{"formula": "TiSn₃S₈", "sg": "R3̄m", "case": "neutral native Ti interstitial, 24-atom supercell, referenced to the pure elements", "xc": "MACE-MPA-0 (machine-learned potential)", "defect formation energy [eV]": -1.43}
{"formula": "MgAu2TiGe2", "sg": "R3m", "xc": "PET-OMAD-S (machine-learned potential)", "volume [Å³/atom]": 18.8}
{"formula": "WNbS₃Te", "sg": "P3m1", "case": "substitutional Se on the S site (site 2 of 3), substitution level 1/12", "xc": "PBE+D3(BJ)", "remark": "doubtful", "density of states within about 0.4 eV of the Fermi level [states/eV per atom]": 0.516}
{"formula": "Cd₂SeSO₈", "sg": "Pm", "case": "substitutional Bi on the Cd site (site 2 of 2), substitution level 1/4", "xc": "MACE-MPA-0+D3(BJ) (machine-learned potential)", "substitution energy [eV]": 0.29}
{"formula": "Ni₂GaBi(010) surface", "sg": "Pmc2₁", "case": "12.0 Å thick film", "xc": "SevenNet-l3i5 (machine-learned potential)", "surface energy [J/m2]": 0.58}
{"formula": "PbFBr(100) surface", "sg": "P4/nmm", "case": "10.4 Å thick film", "xc": "PET-MAD-S 1.6 (machine-learned potential)", "surface energy [J/m2]": 0.34}
{"formula": "AgCuSn", "sg": "I4/mmm", "xc": "DFT-PBE", "remark": "without LO-TO splitting", "top optical phonon [cm-1]": 166}
{"formula": "ilmenite-type ZnGeO3", "sg": "R-3", "xc": "hybrid DFT (HSE06)", "theoretical widest gap near the Fermi level [eV]": 4.334, "theoretical gap between filled and empty levels [eV]": 4.334}
{"formula": "Na₆CuAgO₄", "sg": "R3̄", "xc": "PBE+U", "remark": "doubtful", "hole mass (harmonic mean over directions) [m_e]": 2.886}
{"formula": "LaSn₂(100) surface", "sg": "Cmmm", "case": "9.1 Å thick film", "xc": "SevenNet-0 (machine-learned potential)", "surface energy [J/m2]": 0.60}
{"formula": "CrTaO₄", "sg": "Cmmm", "case": "substitutional Sn on the Ta site, doped at 1 in 4, biaxially strained by -3% in the (001) plane (tetragonal {001})", "xc": "DFT-PBE", "net spin moment of the cell [μB]": 11, "largest spin moment on one atom [μB]": 2.613}
{"formula": "HfWO₄(010) surface", "sg": "Cmmm", "case": "6.9 Å thick film", "xc": "WC", "work function [eV]": 3.46}
{"formula": "InGaN2", "sg": "P3m1", "xc": "DFT-PBE", "theoretical smallest direct gap [eV]": 0.205, "measured": "In0.5Ga0.5N (alloy, wurtzite, P63mc): band gap 1.75 eV (film, 295 K, optical absorption)"}
{"formula": "orthorhombic MgGeN2", "sg": "Pna21", "case": "(010) surface, 10.0 Å film", "xc": "DFT-PBEsol", "mean distance to the nearest neighbour [Å]": 1.879, "distance between the film's outermost nuclei [Å]": 8.574, "shortest distance between two atoms [Å]": 1.747}
{"formula": "VCrO₂Br₂", "case": "2D form", "xc": "PBE+rVV10L+U", "remark": "doubtful: the run may have ended in a false, metastable or unconverged electronic or spin state", "density of states within about 0.4 eV of the Fermi level [states/eV per atom]": 0.352, "spin polarisation near the Fermi level [%]": 100}
{"formula": "Pb₂Bi₂Te₅", "sg": "P3̄m1", "case": "substitutional Al on the Pb site, substitution level 1/8", "xc": "rev-vdW-DF2", "substitution energy [eV]": 0.28}
{"formula": "CsCl-type LiHg", "sg": "Pm-3m", "xc": "WC", "density of states within about 0.2 eV of the Fermi level [states/eV per atom]": 0.300, "mean Fermi velocity [10⁵ m/s]": 12.19}
{"formula": "MgPb2", "sg": "P-6m2", "case": "Bi substituting for Pb (next to 6 Mg and 6 Pb), 1 in 16", "xc": "DFT (r2SCAN)", "remark": "doubtful", "density of states within about 0.4 eV of the Fermi level [states/eV per atom]": 0.409}
{"formula": "L11 PtCu", "sg": "R-3m", "xc": "DFT (r2SCAN)", "density of states within about 0.2 eV of the Fermi level [states/eV per atom]": 0.401, "mean Fermi velocity [10⁵ m/s]": 7.895}
{"formula": "CoCu(101̄0) surface", "sg": "P6₃/mmc", "case": "8.6 Å thick film", "xc": "DFT-PBEsol", "density of states within about 0.2 eV of the Fermi level [states/eV per atom]": 1.015, "spin polarisation near the Fermi level [%]": -69.13, "largest spin moment on one atom [μB]": 1.682}
{"formula": "Co3NiSi8", "sg": "Pm-3m", "case": "neutral Si vacancy, 24-atom cell", "xc": "DFT-PBE", "density of states within about 0.4 eV of the Fermi level [states/eV per atom]": 0.367}
{"formula": "BiSbSeTe₂", "sg": "P2₁/m", "case": "2D form, 3-layer", "xc": "PBE+D3(BJ)", "mean distance to the nearest neighbour [Å]": 2.899, "height between the outermost atoms [Å]": 27.27, "mean spacing of the layers [Å]": 9.863}
{"formula": "Hf2ZrTiTe8", "sg": "P2/m", "xc": "r2SCAN+rVV10", "remark": "doubtful: it includes the strain energy of another functional's geometry", "energy of mixing from Hf3TiTe8 and Zr3TiTe8 in the P2/m structure [meV/atom]": -0.458}
{"formula": "wurtzite MgTe(101̄0) surface", "case": "8.0 Å thick film", "xc": "DFT (LDA)", "remark": "doubtful: it includes the strain energy of another functional's geometry", "surface energy [J/m2]": 0.37}